According to G0W0 with the Bethe-Salpeter equation (from r2SCAN), monoclinic In2Ge2O7 has a calculated optical gap by G0W0 and the Bethe-Salpeter equation of 4.29 eV, an energy of the lowest direct exciton by G0W0 and the Bethe-Salpeter equation of 4.29 eV and a calculated binding energy of the exciton that the optical gap counts of 0.28 eV. Measurements on it find a band gap of 4.43 eV. At the G0W0 with the Bethe-Salpeter equation (from r2SCAN) level, TaLi3O4 (P2/c) shows a calculated optical gap by G0W0 and the Bethe-Salpeter equation of 5.93 eV, an energy of the lowest direct exciton by G0W0 and the Bethe-Salpeter equation of 5.98 eV and a calculated binding energy of the exciton that the optical gap counts of 1.38 eV. Experimentally, TaLi3O4 (alloy, Fm-3m) has a band gap of 4.65 eV. According to G0W0 with the Bethe-Salpeter equation (from r2SCAN), monoclinic Y2O3 (C2/m) (remark: estimated for the indirect exciton, with the direct one at 5.71 eV) has a calculated optical gap by G0W0 and the Bethe-Salpeter equation of 5.50 eV. Experimentally, Y2O3 (Ia-3) has a band gap of 5.6 eV (approximate). At the G0W0 with the Bethe-Salpeter equation (from r2SCAN) level, GaGeO3 (P-31m) shows a calculated optical gap by G0W0 and the Bethe-Salpeter equation of 4.48 eV, an energy of the lowest direct exciton by G0W0 and the Bethe-Salpeter equation of 4.55 eV and a calculated binding energy of the exciton that the optical gap counts of 0.28 eV. According to G0W0 with the Bethe-Salpeter equation (from r2SCAN), delta-SrSiO3 has a calculated optical gap by G0W0 and the Bethe-Salpeter equation of 6.84 eV, an energy of the lowest direct exciton by G0W0 and the Bethe-Salpeter equation of 6.84 eV and a calculated binding energy of the exciton that the optical gap counts of 0.72 eV. According to G0W0 with the Bethe-Salpeter equation (from r2SCAN), YLaO3 (Ibca) has a calculated optical gap by G0W0 and the Bethe-Salpeter equation of 5.31 eV, an energy of the lowest direct exciton by G0W0 and the Bethe-Salpeter equation of 5.31 eV and a calculated binding energy of the exciton that the optical gap counts of 0.45 eV. According to G0W0 with the Bethe-Salpeter equation (from r2SCAN), double perovskite YBa2SbO6 (Fm-3m) has a calculated optical gap by G0W0 and the Bethe-Salpeter equation of 5.83 eV, an energy of the lowest direct exciton by G0W0 and the Bethe-Salpeter equation of 5.83 eV and a calculated binding energy of the exciton that the optical gap counts of 0.51 eV. According to G0W0 with the Bethe-Salpeter equation (from r2SCAN), monoclinic NbAlO4 (remark: estimated for the indirect exciton, with the direct one at 4.91 eV) has a calculated optical gap by G0W0 and the Bethe-Salpeter equation of 4.69 eV.